DFT results

Compound & Symmetry & Case & Method & Remark & V/N [Å³/atom] & expt. \\
\hline
corundum-type Ga$_2$O$_3$ & - & - & PBE+D3(BJ) & - & 10.0 & Ga2O3 (C2/m): volume 10.44 Å³/atom (273 K, diffraction) \\
ordered Ga$_{0.5}$Al$_{0.5}$P & No. 160 & -1.5% uniaxial strain along [1-100] & GFN1-xTB (tight binding) & - & 21.7 & - \\
K2LaNdO4 & I-4m2 & - & PBEsol & - & 17.2 & - \\
MgSc & No. 221 & - & vdW-DF-cx & - & 22.8 & - \\
ordered MoS$_{0.25}$Se$_{1.75}$ & No. 156 & - & GFN1-xTB (tight binding) & doubtful: it relaxed to a cell whose proportions differ from the given one's by over 8% & 20.0 & - \\
InGa4AlAs6 & Cm & - & PBEsol & - & 23.6 & - \\
FeNiO2 & C2/m & +1% uniaxial strain along [010] & RPBE & - & 9.9 & - \\
Cu3Mn2SbO6 & C2/m & - & PBE+U & - & 13.4 & - \\